Computed values

At the revTPSS level, NaCl-type CrC (+1.6% biaxial strain in the (110) plane, other dimensions held) shows an average DOS within approximately ±0.2 eV of the Fermi level of 0.735 states/eV per atom, a mean Fermi speed of 2.387 10⁵ m/s, a DOS spin polarization near E_F of 65.92 % and a maximum site-projected spin moment of 1.923 μB.
At the hybrid DFT (HSE06) level, Zr8AgAuIn2 (C2/m) shows an average DOS within approximately ±0.4 eV of the Fermi level of 0.642 states/eV per atom, a highest zone-center phonon frequency of the computed cell of 220.7 cm^-1 and a mixing enthalpy with respect to Cmmm Zr4AgIn and Cmmm Zr4AuIn of 0.539 meV/atom.
According to DFT (PBEsol), Ti2PdAl8 (P4/mmm, #123) has an electron-phonon resistivity at 300 K of 32.0 μΩ cm.
According to PET-OMat-S+D3(BJ) (machine-learned potential), AlAsO4 (Cmmm, #65) has a G_Hill of 142.1 GPa, a Young's modulus E in the Hill approximation of 350.1 GPa, an energy per atom referenced to the I-4 structure of -65.30 meV/atom, a Poisson's ratio (Hill) of 0.231, a v_L (polycrystal) of 9.003 km s⁻¹ and a v_t (polycrystal) of 5.322 km s⁻¹.
As measured, WSnO4 (phase not stated) has a formation enthalpy of -1163 kJ/mol (298 K). According to hybrid DFT (HSE06), β-WSnO4 has a formation enthalpy of -1.84 eV atom⁻¹.
According to hybrid DFT (HSE06), Y2AlN3 (Immm, #71) (+2.4% biaxial strain in the (010) plane, other dimensions held) has a computed VBM–CBM gap of 1.65 eV.
At the HISS level, A15 Mo3Sn (Pm-3n) (-1% biaxial strain in the (001) plane) shows a mean atomic volume of 15.9 Å^3/atom.
According to DFT (PBEsol), ordered Cs0.5K0.5RbTe (P-3m1, #164) has a harmonic average of the effective mass of holes over crystal directions of 0.474 m_e, a G_Hill of 6.00 GPa, a Young's modulus E in the Hill approximation of 15.73 GPa, an elastic tensor component C11 of 28.54 GPa and an elastic tensor component C12 of 19.50 GPa.
According to DFT (r2SCAN), KVCl6 (R-3, #148) (remark: doubtful) has a harmonic average of the effective mass of holes over crystal directions of 2.515 m_e.
As measured, WSe2 (P63/mmc) has a smallest direct gap of 1.69 eV (as the energy of the A exciton, extrapolated to 0 K, by reflectance contrast spectroscopy, on a flake 20 nm thick). According to HSE06+D3(BJ), 2H-WSe2 (+1.5% biaxial strain in the (0001) plane) has a computed direct gap E_g,dir of 1.734 eV.
At the DFT (PBEsol) level, CdZrSeO6 (P312) shows a formation enthalpy of -1.65 eV atom⁻¹.
At the DFT (PBEsol) level, TiSi3C4 (P-4m2, #115) (at 8 GPa) (remark: without LO-TO splitting) shows an ω_max(Γ) of 886 cm^-1.
At the DFT (PBEsol) level, SrY2F8 (C2/m, #12) (-0.5% uniaxial strain along [001]) (remark: without LO-TO splitting) shows an ω_max(Γ) of 452 cm^-1.
According to DFT (r2SCAN), TaNb2W2Mo (Cmmm, #65) has an a of 3.219 Å, a cell parameter along the b axis of 4.597 Å, a lattice parameter c of 13.57 Å, a crystal density of 13.74 g/cm3 and an average nearest-neighbor distance of 2.770 Å.
According to DFT (PBEsol), B2NP (Pmn21, #31) (at 9 GPa) has a frequency of the lowest Γ-point optical mode (negative values denote imaginary frequencies) of 204.1 cm^-1.
At the DFT (PBEsol) level, AgZn2AlTe4 (I-42m, #121) shows an elastic tensor component C13 of 41.63 GPa, an elastic tensor component C33 of 67.50 GPa, an elastic tensor component C44 of 28.11 GPa, a Poisson's ratio (Hill) of 0.318, a v_L (polycrystal) of 3.737 km s⁻¹ and a v_t (polycrystal) of 1.930 km s⁻¹.
Experiment gives ZnSe (F-43m) a band gap of 2.58 eV (298 K, direct). At the HSEsol level, zinc-blende ZnSe (F-43m, #216) shows a computed VBM–CBM gap of 2.28 eV.
At the DFT (r2SCAN) level, HfTiSi (P-62m, #189) shows an average DOS within approximately ±0.2 eV of the Fermi level of 0.470 states/eV per atom.
At the r2SCAN+rVV10+SOC level, LaRhSn3 (I4mm) shows a formation enthalpy of -0.73 eV atom⁻¹.
In experiments on Ag2GeS3 (Cmc21), the volume is 22.06 Å³/atom (diffraction). According to vdW-DF3-opt2, Ag2GeS3 (Cmc21, #36) has a mean atomic volume of 22.2 Å^3/atom.
At the optB86b-vdW+SOC level, Sr4BiMoH4 (Cmmm, #65) (remark: doubtful: it includes the strain energy of another functional's geometry) shows a mixing enthalpy with respect to I4/mmm Sr2BiH2 and I4/mmm Sr2MoH2 of -23.05 meV/atom.
According to DFT (PBEsol), AlTe (Fm-3m, #225) (+1.5% uniaxial strain along [001]) has an average DOS within approximately ±0.2 eV of the Fermi level of 0.438 states/eV per atom, a mean Fermi speed of 9.870 10⁵ m/s, an E(ε) − E(0) of 1.442 meV/atom and a uniaxial stress σ (positive in tension) of 1.449 GPa.
At the DFT (r2SCAN) level, BaLa2HfO6 (R3, #146) (remark: without LO-TO splitting) shows an ω_max(Γ) of 612 cm^-1.
According to DFT (r2SCAN), RbScO2 (P63/mmc) (+2% uniaxial strain along [1-100], other dimensions held) has an average nearest-neighbor distance of 2.336 Å, a shortest O nearest-neighbour distance of 2.166 Å and a maximum distance from O to its first-shell neighbors of 2.194 Å.
At the DFT (PBEsol) level, MgGd3O (R-3m) shows an average DOS within approximately ±0.4 eV of the Fermi level of 1.216 states/eV per atom and a maximum site-projected spin moment of 6.881 μB.
According to DFT-LDA, YGa4ScN6 (P3m1, #156) has an average electron effective mass of 0.22 m_e.
According to DFT (PBEsol), Nb2Ni3Co (R-3m, #166) (at 2.5 GPa) has an a of 4.696 Å, a lattice parameter c of 11.62 Å, a crystal density of 9.444 g/cm3, an average nearest-neighbor distance of 2.486 Å, a shortest Co nearest-neighbour distance of 2.364 Å and a maximum distance from Co to its first-shell neighbors of 2.364 Å.
At the PET-OMat-S (machine-learned potential) level, Ga2AlPSb2 (P3m1, #156) shows a mean atomic volume of 26.7 Å^3/atom.
According to DFT (PBEsol), RbNaTe (P4/nmm) (remark: doubtful) has a harmonic average of the effective mass of holes over crystal directions of 0.957 m_e.
At the N12 level, Sc4CS3 (I4/mmm, #139) shows an average DOS within approximately ±0.2 eV of the Fermi level of 0.357 states/eV per atom.
According to DFT (r2SCAN), Sc2PbSb (R-3m, #166) has an average DOS within approximately ±0.2 eV of the Fermi level of 0.438 states/eV per atom and a mean Fermi speed of 5.319 10⁵ m/s.
According to DFT (PBEsol), MgZn2F6 (P-31m, #162) (at 4 GPa) (remark: without LO-TO splitting) has an ω_max(Γ) of 493 cm^-1.